Computed values

Calculations on barium yttrium ruthenate (Ba2YRuO6) (Fm-3m, cubic) with DFT-PBEsol yield a crystal density of 6.480 g/cm³, an avg. NN distance rNN of 2.175 angstrom, a unit cell dimension a of 8.314 angstrom and an average nearest-neighbor distance at the 6-coordinate Y site of 2.206 angstrom. As measured, it has a = 8.338 Å (295 K, powder X-ray diffraction).

Calculations on wurtzite aluminum antimonide (at p = 0.5 GPa) with DFT-PBE yield a Hill shear modulus of 28.29 GPa, a Hill-averaged Young's modulus of 71.79 GPa, a c11 of 93.45 GPa, a c12 of 35.41 GPa and a c13 of 25.14 GPa. In experiments on AlSb (F-43m) at ambient pressure, the Young's modulus is 83 GPa (polycrystal, 298 K). In experiments on AlSb (zincblende, F-43m) at ambient pressure, the shear modulus is 31.1 GPa (isotropic polycrystal average).

Calculations on SnPbSi (Cm, monoclinic) (at the lattice parameters of SnGeSi) with DFT-PBE (remark: doubtful) yield an electronic DOS in a window of about ±0.2 eV centered on the Fermi energy of 0.068 states/eV per atom.

Calculations on TaNbO4 (P21/c, monoclinic) with SevenNet-0 (machine-learned potential) yield a wavenumber of the lowest-lying optical phonon at the Brillouin zone centre (negative if imaginary) of -96.31 1/cm.